Computed values

Task: estimate the HSE result for a (001) slab of Ca3Ni4In4 (about 8 Å thick (on the ordered crystal's own axes), with Tl for the outermost In).
Answer: calculated bandgap energy 0.0 eV

Q: What does TM give for Br substituting for B in Nb3B2 (space group P4/mbm) (1 in 12)?
A: The average DOS within approximately ±0.4 eV of the Fermi level is 0.326 states/eV per atom.

Task: estimate the HSE result for the (110) face of NbAs2 (space group C2/m) (9.3 Å film).
Answer: calculated bandgap energy 0.0 eV
When bulk NbAs2 (C2/m) is measured, the band gap is 0 eV (a metal, no gap).

Task: estimate the PET-MAD-S 1.6 (machine-learned potential) result for a neutral Zn vacancy in LaAuZnAs2 (space group P3m1) (45-atom cell, from the pure elements).
Answer: defect formation energy 0.8 eV

Q: What does HSE06+D3(BJ) give for a 2D slab of La2GeI2 (space group P-3m1) (3 layers)?
A: The electron affinity (EA) is 4.5 eV.

Task: estimate the B1WC result for fergusonite LuTaO4 (space group C2/c).
Answer: calculated largest gap near EF 5.535 eV and calculated electronic gap between occupied and empty levels 5.535 eV

Task: estimate the r²SCAN result for the (110) face of HfNbMn2 (space group P4/mmm) (6.5 Å film).
Answer: magnetization M 0.9 μB/atom

Task: estimate the LDA result for LiUN2 (space group I4_1/amd).
Answer: average DOS within approximately ±0.4 eV of the Fermi level 1.022 states/eV per atom, spin polarization ratio near the Fermi energy 58.41 % and largest atomic spin magnetic moment 0.785 μ_B